Simulation summary

## Ti3IrN in Pm-3m, No. 221
PBEsol results
remark: without LO-TO splitting
highest zone-center phonon: 694 cm⁻¹

## NpSi in P21/m, No. 11
PBEsol results
remark: doubtful: this method may have relaxed the cell to another structure than the given one
volume: 18.6 Å³ per atom
experiment: NpSi (Pnma): volume 21.18 Å³/atom (diffraction)

## Sn3Si4Ge7 in R3m, No. 160, R3m ordered phase, 14% dissimilar pairs
r²SCAN results
volume: 24.4 Å³ per atom

## Mg2CuAlSe4 in I-4, No. 82, pressurized to 6 GPa
r²SCAN results
calculated smallest direct gap: 2.465 eV

## Sc2S2Se in R-3m
rev-vdW-DF2 results
calculated band gap: 1.66 eV

## Al5B2P2As5 in R3m, +3% biaxial strain in the (0001) plane, other dimensions held
r²SCAN results
mean distance to the nearest neighbour: 2.314 Å
shortest distance from P to its first shell of neighbours: 2.338 Å
longest distance from P to its first shell of neighbours: 2.394 Å

## BaLiZnAl in R3m, No. 160, using the BaCuZnAl cell parameters
HSE06 results
density of states within about 0.2 eV of the Fermi level: 0.395 states/eV per atom
mean Fermi velocity: 5.367 10⁵ m/s

## Al2MoC2 in P-6m2, No. 187
rSCAN results
remark: doubtful: it includes the strain energy of another functional's geometry
formation energy: 0.09 eV per atom

## Co3Ag4Cu5 in P3m1, No. 156
HSE06 results
calculated band gap: 0.00 eV

## Y4AuCd in P4/mmm, No. 123
MACE-MPA-0 (machine-learned potential) results
bulk modulus: 52 GPa

## Hf2TiSiO8 in Cmm2, No. 35
GLLB-SC results
calculated band gap: 4.31 eV

## NiPd3Au3Al in C2/c
SevenNet-0 (machine-learned potential) results
volume: 15.7 Å³ per atom

## Ru2NiAl in Fm-3m, No. 225, +1% (001) biaxial strain, out-of-plane dimension fixed
PBEsol results
density of states within about 0.2 eV of the Fermi level: 1.162 states/eV per atom
mean Fermi velocity: 2.706 10⁵ m/s
energy relative to the unstrained cell: 3.808 meV/atom
mean in-plane stress, positive in tension: 4.967 GPa

## MoSi3C4 in Pmm2, No. 25, Pmm2 site ordering
vdW-DF2 results
density of states within about 0.4 eV of the Fermi level: 0.300 states/eV per atom

## Hf3IrCu2Al3 in P-62m, at 12 GPa
PBEsol results
volume: 15.2 Å³ per atom

## ScAl3N4 in Amm2, No. 38, C2 site ordering
PBEsol results
onset of strong absorption (10 per μm): 3.957 eV
reflectance at 589 nm: 18.30 %
refractive index at 589 nm: 2.495
extinction coefficient at 589 nm: 0.000
refractive index at 193 nm: 2.326
extinction coefficient at 193 nm: 1.458

## In5NPSb3 in Cm
r²SCAN results
mean distance from the In site to its first shell of neighbours: 2.622 Å

## AuZrPO5 in C2/c, No. 15
HSE06+BSE results
binding energy of the lowest direct exciton: 1.033 eV
energy of the lowest bright exciton: 3.018 eV
refractive index at 589 nm with excitons: 2.054

## Sn4Zn4Te3Se5 in Cmm2, No. 35
rev-vdW-DF2 results
density of states within about 0.4 eV of the Fermi level: 0.137 states/eV per atom

## Zn4HgSeTe4 in I4mm, No. 107
r²SCAN results
formation energy: -0.26 eV per atom

## Pd2AgCu3 in Fddd, No. 70
r²SCAN results
bulk modulus: 157 GPa

## Y9Al3SO2 in P-3m1, No. 164, -0.75% axial strain in the [0001] direction
r²SCAN results
mean transverse strain: 0.212 %

## C3F6 in P-1
r²SCAN+D3(BJ) results
remark: without LO-TO splitting
highest zone-center phonon: 1810 cm⁻¹

## HgPb3S3Se in R3m
HSE06 results
calculated band gap: 1.03 eV

## AuPF6 in C2/c, No. 15
r²SCAN results
remark: doubtful: it relaxed to a cell whose proportions differ from the given one's by over 8%
electron effective mass: 0.83 electron masses

## La3Cu2Ge4 in C2/m, No. 12, +1.2% axial strain in the [100] direction
r²SCAN results
longest distance from La to its first shell of neighbours: 3.409 Å
mean transverse strain: -0.247 %

## Cs2SiF6 in Fm-3m, No. 225, (111) biaxial strain, ε = +1%
BLYP results
volume: 21.0 Å³ per atom
experiment: unstrained Cs2SiF6 (Fm-3m): volume 19.52 Å³/atom (diffraction)

## BiVCl6 in R-3, No. 148, -1% axial strain in the [0001] direction
r²SCAN results
calculated band gap: 0.72 eV

## CBr4 in I-42m
HSE06+D3 results
density: 3.288 g/cm³
mean distance to the nearest neighbour: 1.931 Å
lattice constant a: 6.002 Å
lattice constant c: 9.299 Å
mean distance from the Br site to its first shell of neighbours: 1.931 Å
experiment: CBr4 (C2/c): density 3.42 g/cm³

## Zr2FeAl3 in R-3m, spins parallel
r²SCAN results
calculated band gap: 0.00 eV

## In5Sn2 in C2/m, No. 12, +1.5% strain along [100], no Poisson relaxation
SG4 results
remark: doubtful
density of states within about 0.2 eV of the Fermi level: 0.464 states/eV per atom

## Sc3PtNi2 in P4/mmm, No. 123
HSE06 results
volume: 16.4 Å³ per atom